{"compound": "Ca₃Ti₃Ni₄Si₄", "space_group": "P-3m1", "method": "PBE", "formation energy [eV per atom]": -0.55}
{"compound": "Ca2CoFeO6", "space_group": "P-1", "method": "HSE06", "calculated band gap [eV]": 0.85}
{"compound": "KMgH3", "space_group": "Pm-3m", "method": "r²SCAN", "calculated band gap [eV]": 3.18}
{"compound": "RbFeF4", "space_group": "R3m", "method": "r²SCAN", "largest atomic moment [μB]": 3.97, "magnetisation [T]": 0.21, "lead of parallel spins over the best other order [meV per magnetic atom]": -91}
{"compound": "Pt₂Te₃", "space_group": "P2₁/m", "method": "optB86b-vdW", "density [g/cm³]": 10.30, "energy above competing phases [meV/atom]": 123, "states at Fermi level [per eV per atom]": 0.57}
{"compound": "Ca₃Sn", "space_group": "Pm-3m", "method": "r²SCAN", "formation energy [eV per atom]": -0.52}
{"compound": "InO(OH)", "space_group": "Pmn21", "method": "PBE", "shear modulus [GPa]": 60, "Young's modulus [GPa]": 153}
{"compound": "SiO₂", "space_group": "Fd-3m", "method": "r²SCAN", "bulk modulus [GPa]": 157, "experimental value": "SiO2 (P42/mnm): bulk modulus = 300 GPa (polycrystal, ultrasonic velocities and Archimedes density)"}